compound & symmetry & system & method & remark & result & observed \\
\hline
cubic MoNi₅ & F4̄3m, #216 & Re atom occupying a Mo lattice site, 1 out of 4 & HISS & - & D(E) averaged from about 0.4 eV below to about 0.4 eV above EF 0.633 states/eV per atom & - \\
Mo5Ag2 & I4/mmm & Zn substituting for Ag, 25% Zn & PBEsol & - & D(E) averaged from about 0.4 eV below to about 0.4 eV above EF 0.787 states/eV per atom & - \\
orthorhombic ordered Mg₀.₅Hg₀.₅Se₀.₅Te₀.₅ & Pmm2, #25 & neutral vacant Mg site, 32-atom host supercell, chemical potentials taken from the elemental phases & LDA & doubtful: it includes the strain energy of another functional's geometry & defect formation energy 3.86 eV & - \\
hexagonal C₃GeHf₄ & P6₃/mmc, #194 & neutral vacant Hf site (6-fold site), calculated in a cell of 48 atoms & r2SCAN-L & - & D(E) averaged from about 0.4 eV below to about 0.4 eV above EF 0.207 states/eV per atom & - \\
alpha-PbO2-type germania & - & B atom occupying a Ge lattice site, 1 out of 8 & r2SCAN & - & cell parameter a 4.286 angstrom; b-axis lattice constant 5.366 angstrom; c 4.729 angstrom; avg. dopant–NN distance (6 neighbors) 1.873 angstrom; volumetric strain based on volume per atom -0.730 % & - \\
rhombohedral BrCuO₂ & R3̄m, #166 & - & r2SCAN & doubtful: it includes the strain energy of another functional's geometry & heat of formation -0.29 eV/atom & - \\
SnV2S6 & C2/m & - & rev-vdW-DF2 & - & D(E) averaged from about 0.4 eV below to about 0.4 eV above EF 0.532 states/eV per atom; spin polarisation near the Fermi level 6.18 %; maximum local spin moment 0.421 μB & - \\
trigonal CN₂Zr₆ & P3̄1m, #162 & (101̄0) facet, 14.7 Å thick & HSE06 & - & E_vac − EF 3.02 eV & - \\
rhombohedral Gd₇O₁₂ & R3̄, #148 & - & N12 & - & maximum local spin moment 6.710 μB & - \\
orthorhombic As₂Ca₂Cd & Cmc2₁, #36 & neutral vacant As site (8-fold site), calculated in a cell of 30 atoms & HSE06 & - & calculated largest gap near EF 0.667 eV; calculated HOMO-LUMO gap 0.328 eV; cell spin magnetic moment 1 μB; maximum local spin moment 0.098 μB & undoped As2Ca2Cd (Cmc21): band gap = 1.0 eV (UV/vis absorption) \\
Na2TlAs & P21/m & - & HISS+SOC & - & calculated largest gap near EF 0.694 eV; calculated HOMO-LUMO gap 0.694 eV & - \\
Nb2Sn & I4/mmm & (001) surface, 13.6 Å film & MVS & - & calculated band gap Eg 0.00 eV & - \\
monoclinic ordered Pb₂CdS₁.₅Se₁.₅ & C2/m, #12 & - & PET-OMat-S (machine-learned potential) & - & bulk modulus B0 52 GPa & - \\
Ruddlesden-Popper Ba₂O₄Zr & I4/mmm, #139 & (100) facet, 8.3 Å thick & r2SCAN & - & ionization potential 3.92 eV & - \\
tetragonal As₂GaPd₇Te₂ & I4/mmm, #139 & Se atom occupying a Te lattice site, 1 out of 4 & r2SCAN & - & D(E) averaged from about 0.4 eV below to about 0.4 eV above EF 0.322 states/eV per atom & - \\
trigonal Au₃CsS₂ & P3̄m1, #164 & P atom occupying a S lattice site, 1 out of 12 & SCAN+rVV10 & - & cell spin magnetic moment 1 μB; maximum local spin moment 0.249 μB & - \\
RuAl2 & Fddd & (001) surface, 4.4 Å film & TASK & doubtful & E_vac − EF 4.28 eV & - \\
tetragonal GeMg₂Se₄ & I4̄2m, #121 & - & HSE06 & - & calculated largest gap near EF 3.074 eV; calculated HOMO-LUMO gap 3.074 eV & GeMg2Se4 (orthorhombic, Pnma): band gap = 2.02 eV (single crystal) \\
orthorhombic AgO₇SSeTa & Ama2, #40 & - & HSE06+D3 & - & energy relative to the composition-weighted average of AgSe₂TaO₇ and AgS₂TaO₇ in their Cmcm forms 2.251 meV/atom & - \\
MgNiSn2 & Cmmm & (100) surface, 11.5 Å film & r2SCAN+rVV10 & - & E_vac − EF 4.21 eV & - \\
SrS3 & Aea2 & - & HSE06 & - & calculated minimum direct energy gap 2.129 eV & - \\
trigonal Co₅Fe₆Pd & P3̄m1, #164 & - & PBEsol & - & cell parameter a 4.007 angstrom; c 9.875 angstrom & - \\
Ag8Sn & I4/mmm & - & SevenNet-l3i5 (machine-learned potential) & - & bulk modulus B0 83 GPa & - \\
Ba3Pt4Zn7 & P-1 & neutral Zn interstitial, 28-atom cell, from the pure elements & PET-OMat-S (machine-learned potential) & - & defect formation energy 0.41 eV & - \\
rhombohedral AlO₆ScV₂ & R3, #146 & - & r2SCAN & - & spin polarisation near the Fermi level 100 % & - \\
orthorhombic AgGaMg₂S₂Se₂ & Fmm2, #42 & - & HSE06 & - & average distance from Se to its 4 nearest neighbors 2.547 angstrom & - \\
tetragonal AlCa₂Sr & P4mm, #99 & (110) facet, 10.9 Å thick & rMS-RPBEl & - & D(E) averaged from about 0.2 eV below to about 0.2 eV above EF 0.832 states/eV per atom & - \\
tetragonal gallium(III) arsenide & P4₂/mnm, #136 & Bi atom occupying an As lattice site, 1 out of 16 & r2SCAN & - & cell parameter a 6.973 angstrom; c 4.037 angstrom; avg. dopant–NN distance (4 neighbors) 2.660 angstrom; volumetric strain based on volume per atom 2.170 % & - \\
orthorhombic O₈RuSr₄Ti & Cmmm, #65 & - & PBEsol & - & D(E) averaged from about 0.4 eV below to about 0.4 eV above EF 0.266 states/eV per atom; spin polarisation near the Fermi level -86.18 %; energy relative to the composition-weighted average of Sr₂TiO₄ and Sr₂RuO₄ in their I4/mmm forms -0.520 meV/atom & - \\
YScIrNi & F-43m & - & PBEsol & - & D(E) averaged from about 0.4 eV below to about 0.4 eV above EF 0.555 states/eV per atom & - \\
monoclinic CaRb₂S₄Zn₂ & C2/m, #12 & - & HSE06 & doubtful & hole conductivity effective mass (directional harmonic mean) 0.854 mₑ & - \\
Nb & - & (111) film, about 11 Å thick, with W for the outermost Nb & PBEsol & - & E_vac − EF 5.04 eV & - \\